DFT results

compound, space group, system, theory, remark, result, experiment
CrTaSe4, P-6m2, -, rev-vdW-DF2, doubtful, lattice constant a 3.336 Å; lattice constant c 12.74 Å, -
(010) AuAlAsBr surface, Cc, slab thickness = 13.7 Å, DFT (PBE), -, ionization potential 5.33 eV, -
In₄Se₃S, Cm, -, r²SCAN+D4, -, calculated band gap 0.80 eV, -
(001) MgHf₂O₅ surface, Cmcm, slab thickness = 15.7 Å, PBE0@PBE, -, electron affinity 1.17 eV, -
Mg₂AsH, P4/mmm, "neutral hydrogen interstitial, 32 atoms/cell", r2SCAN meta-GGA, doubtful, density of states within about 0.4 eV of the Fermi level 0.121 states/eV per atom, -
TaTiSe₄, P6̄m2, "neutral selenium vacancy (next to 3 Ta), relative to the pure elements, supercell of 24 atoms", optB88-vdW, doubtful: it includes the strain energy of another functional's geometry, formation energy 2.44 eV, -
Bi₂O₂Se, I4/mmm, -, DFT-LDA, -, formation energy -1.22 eV per atom, "formation enthalpy -438 kJ/mol, or -0.907 eV per atom (give or take 0.035, at 298 K, from decomposition pressures)"
GaAlN₂, P3m1, "lead dopant on an aluminum site (site 2 of 2), sublattice concentration 1/8", DFT (PBEsol), -, substitution energy 6.39 eV, -
Sc₆InN₇, C2/m, "neutral scandium vacancy (site 3 of 3), relative to the pure elements, supercell of 42 atoms", PW91, doubtful: it includes the strain energy of another functional's geometry, formation energy 9.06 eV, -
YMoSe₃, P3m1, -, PET-OMat-S (machine-learned potential), doubtful: it includes the strain energy of another functional's geometry, formation energy -0.75 eV per atom, -
(010) alpha-PbO2-type SnO₂ surface, Pbcn, slab thickness = 11.7 Å, revPBE+D3(BJ), doubtful: it includes the strain energy of another functional's geometry, surface energy 1.71 J/m², -
alpha-GeS, -, -, DFT-LDA, -, hole mass (harmonic mean over directions) 0.326 m_e, "hole mass 1.59 m_e (orthorhombic layered, along b, 77 K, ARPES)"
(110) CaF2-type NiSi₂ surface, -, slab thickness = 17.3 Å, DFT (PBEsol), -, density of states within about 0.2 eV of the Fermi level 0.306 states/eV per atom, -
(100) LaPd₂Sb₂ surface, P4/nmm, slab thickness = 7.1 Å, DFT (PBE), -, work function 4.08 eV, -
WRuN, P4/nmm, -, DFT (PBE), -, lattice constant a 2.829 Å; lattice constant c 8.766 Å; density 14.15 g/cm³; mean distance to the nearest neighbour 2.316 Å; shortest distance between two atoms 2.130 Å, -
MnFePdNi₂Pt₃, Amm2, -, PW91, -, density of states within about 0.4 eV of the Fermi level 0.833 states/eV per atom; spin polarisation near the Fermi level -18.88 %; largest spin moment on one atom 3.603 μB, -